DFT results

Sn₂PtS₆ [P3̄m1] was studied in DFT-LDA, where its calculated energy band gap equals 0.47 eV. Within GLLB-SC, AgAuF₄ [I4/mcm] is found to have a calculated energy band gap of 2.39 eV. When unstrained Na3Sb (α, P63/mmc) is measured, the band gap is 1.1 eV. hexagonal Na₃Sb ((0001) biaxial strain, ε = -0.75%) was studied in HSE06 hybrid DFT, where its calculated energy band gap equals 1.08 eV. VSi₂C₂Sn [P3m1] was studied in GGA-PBEsol, where its calculated energy band gap equals 0.00 eV. As measured, unstrained InSb (F-43m) has a band gap of 0.16 eV. InSb [Immm] ((100) plane strained biaxially by -1.5%, remaining dimensions unchanged) was studied in GGA-PBEsol, where its calculated energy band gap equals 0.00 eV. Experiment gives BC2N (phase not stated) at ambient pressure a band gap of 2.1 eV (indirect, high-resolution EELS). Within GW (G0W0@PBE), BC₂N [P222₁] (6 GPa) is found to have a calculated energy band gap of 3.56 eV. When unstrained TiO2 (phase not stated) is measured, the band gap is 3.0 eV (298 K). Within GGA-PBEsol, TiO₂ [P3₂21] ((0001) biaxial strain, ε = -1.5%) is found to have a calculated energy band gap of 3.42 eV. InGa₃Te₄ [P3m1] (ε_[11̄00] = +2%, uniaxial) was studied in r2SCAN+rVV10, where its calculated energy band gap equals 0.27 eV. As measured, LiF (Fm-3m) at ambient pressure has an optical gap of 12.6 eV (lowest exciton). Within rSCAN, LiF [Fm3̄m] (7.5 GPa) is found to have a calculated energy band gap of 11.48 eV. SnSi₄Ge₅ [Cm] was studied in revPBE, where its calculated energy band gap equals 0.17 eV. Within r2SCAN meta-GGA, Si2CGe [Cm] (-1% biaxial strain in the (001) plane) is found to have a calculated energy band gap of 0.00 eV. When unstrained BaSnO3 (perovskite, Pm-3m) is measured, the band gap is 3.1 eV. Within HSE06@PBE, BaSnO₃ [Imma] (ε_[001] = +1.6%, uniaxial) is found to have a calculated energy band gap of 2.40 eV. GeSc2S2Te2 [R3m] (at 1.5 GPa) was studied in DFT-LDA, where its calculated energy band gap equals 0.00 eV. Fe₂PtNi [P2/m] ((001) biaxial strain, ε = +1.5%) was studied in GGA-PBE, where its calculated energy band gap equals 0.00 eV. Within GGA-PBE, K₄ZnP₂ [R3̄m] ((0001) plane strained biaxially by +4.5%, remaining dimensions unchanged) is found to have a calculated energy band gap of 0.85 eV. Within DFT-LDA, Ta₅C₆ [P6₃/mcm] is found to have a calculated energy band gap of 0.00 eV.